r2SCAN meta-GGA gives Fe4Sr4O11 [#65] (remark: not the ground state) a density of states within about 0.4 eV of the Fermi level of 0.185 states/eV per atom, a spin polarisation near the Fermi level of -41.30 % and a largest spin moment on one atom of 3.743 μB. When it is measured, the ordered moment is 3.55 μB (for Fe, the largest, as the other Fe site stays paramagnetic).
DFT (PBEsol) gives the point defect Ga_Co in Heusler SnCo2Mn (25% Ga substitution) a density of states within about 0.4 eV of the Fermi level of 0.556 states/eV per atom, a spin polarisation near the Fermi level of -19.16 %, a net spin moment of the cell of 9.903 μB and a largest spin moment on one atom of 3.303 μB.
r2SCAN meta-GGA gives Sc5CCl8 [#12] a density of states within about 0.4 eV of the Fermi level of 0.338 states/eV per atom.
DFT (PBEsol) gives the point defect Va_Mn (q = 0) in PdMnP [#129] (periodic cell with 24 atoms) a density of states within about 0.4 eV of the Fermi level of 0.592 states/eV per atom, a spin polarisation near the Fermi level of -27.80 %, a net spin moment of the cell of 11.35 μB and a largest spin moment on one atom of 1.679 μB.